First-principles data

compound, space group, case, functional, result, measured
niobyl phosphate, Pca21, -, DFT-r2SCAN, K_0 56 GPa, -
lanthanum trifluoride, P63/mmc, nonmagnetic calculation, DFT-r2SCAN, mean atomic volume 14 Å^3/atom, LaF3 (P63/mmc): volume 13.70 Å³/atom (diffraction)
NaIrCdH6, F-43m, -, DFT-r2SCAN, volumetric mass density 5.78 g/cm³; cohesive energy per atom 2.69 eV atom⁻¹, -
RbB4CN3, P-62m, "neutral N vacancy, N-rich chemical potentials", DFT-r2SCAN, defect formation enthalpy ΔH_f 6.8 eV, -
KBa14GdNi16O32, Pm, -, r2SCAN+U, volumetric mass density 5.94 g/cm³; decomposition energy (negative if stable) 55 meV per atom, -
CrTi2VN4 (100), I-4m2, -, DFT-r2SCAN, workfunction 3.2 eV, -
BaPd3O4, Pm-3n, -, DFT-HSE06, calculated band gap 0.3 eV, -
Pb6Sc7Hf8N12, P-31m, -, DFT-r2SCAN, mean atomic volume 16 Å^3/atom, -
BaLa2O4, Fd-3m, -, DFT-HSE06, calculated minimum direct band gap 4.87 eV, -
Y5Te4Se4, C2/m, -, r2SCAN+rVV10, magnetization M 0.0 μ_B/atom, -
ZrTaS4, Pmc21, -, rev-vdW-DF2, mean atomic volume 21 Å^3/atom, -
SnGeSi2, I-42d, -, DFT-r2SCAN, volumetric mass density 4.26 g/cm³; decomposition energy (negative if stable) 100 meV per atom; cohesive energy per atom 4.01 eV atom⁻¹, -